[optPBE-vdW] RuIr2Co intermetallic (P4/mmm), (110) surface plane, t_film = 7.5 Å (remark: doubtful): total magnetic moment per atom = 0.34 Bohr magnetons per atom
[hybrid DFT (HSE06)] WRhNi6 intermetallic (I4/mmm): total magnetic moment per atom = 0.57 Bohr magnetons per atom
[hybrid DFT (HSE06)] Ag2ZnCoTeO6 (C2): total magnetic moment per atom = 0.27 Bohr magnetons per atom
[optPBE-vdW] CeSb (Fm-3m): total magnetic moment per atom = 0.41 Bohr magnetons per atom; vs observed: saturation moment per atom 1 μB (field-aligned paramagnetic phase above the 1/3 plateau, single crystal, SQUID magnetometry)